In experiments on RbPO3 (P21/c), the formation enthalpy is -1237 kJ/mol (298.15 K, National Bureau of Standards evaluation of decomposition pressures). We ran r²SCAN on RbPO<sub>3</sub> (rubidium polyphosphate) [C2/c, monoclinic] and found that its formation enthalpy is -2.30 eV atom⁻¹.
When Ba4LaTi5H6O9 [R3m] is calculated with r²SCAN, the formation enthalpy is -2.26 eV atom⁻¹.
When Sr3SnOSe4 [Pnma] is calculated with r²SCAN, the formation enthalpy is -1.82 eV atom⁻¹.
When BC<sub>3</sub>N [R-3m, rhombohedral] is calculated with r²SCAN, the formation enthalpy is -0.55 eV atom⁻¹.
We ran r²SCAN on Sr<sub>2</sub>LaO<sub>3</sub> [I4/mmm, tetragonal] and found that its formation enthalpy is -2.96 eV atom⁻¹.
We ran r2SCAN+rVV10 on Au4PCl [P-1] and found that its formation enthalpy is -0.17 eV atom⁻¹.
When LuFe<sub>2</sub>Zn<sub>4</sub> [I4/mmm, tetragonal] is calculated with r²SCAN, the formation enthalpy is -0.17 eV atom⁻¹.
We ran r2SCAN+rVV10 on MgRu<sub>3</sub>Sb<sub>3</sub> [P6<sub>1</sub>, hexagonal] and found that its formation enthalpy is -0.22 eV atom⁻¹.
When ScGaN2 [P63mc] is calculated with r²SCAN, the formation enthalpy is -1.23 eV atom⁻¹.
When thortveitite-type Sc2Ge2O7 [C2/m] is calculated with r²SCAN, the formation enthalpy is -2.76 eV atom⁻¹.
We ran r2SCAN+rVV10 on Sn<sub>2</sub>SiO<sub>4</sub> [C2, monoclinic] and found that its formation enthalpy is -2.03 eV atom⁻¹.
When Mg3NbO5 [P321] is calculated with r²SCAN, the formation enthalpy is -2.86 eV atom⁻¹.
When LiAgF<sub>4</sub> [C2/c, monoclinic] is calculated with r²SCAN, the formation enthalpy is -1.90 eV atom⁻¹.
When Zn4SiN4 [P31m] is calculated with r²SCAN, the formation enthalpy is -0.41 eV atom⁻¹.
When NiSc2SbO6 [P-1] is calculated with r2SCAN+U+rVV10, the formation enthalpy is -2.63 eV atom⁻¹.
When Ru<sub>3</sub>Se<sub>5</sub>F<sub>2</sub> [Cm, monoclinic] is calculated with r2SCAN+rVV10, the formation enthalpy is -0.84 eV atom⁻¹.